Computed values

Within DFT (PBEsol), Bi$_{4}$NO$_{4}$Br (space group C2/m, No. 12) (-4.5% uniaxial strain along [010]) is found to have a maximum first-shell bond length around oxygen of 2.464 Å and an average Poisson strain of 1.446 %.
Co$_{2}$AgCu (space group P2/m, No. 10) (+2.25% biaxial strain in the (001) plane) was studied in SCAN, where its net magnetization equals 0.90 μB/atom.
h-boron nitride (+2% uniaxial strain along [11-20], other dimensions held) was studied in GW (G₀W₀@PBE), where its theoretical smallest valence-to-conduction band gap at the same k-point equals 5.019 eV. Experiment gives BN (hexagonal (h-BN), P63/mmc) a smallest direct gap of 6.45 eV (film, doped, 300 K, photocurrent excitation spectroscopy).
Within r2SCAN meta-GGA, ordered ZnS$_{0.25}$Se$_{0.5}$Te$_{0.25}$ (space group P3m1, No. 156) is found to have an E$_{f}$ of -0.77 eV atom⁻¹.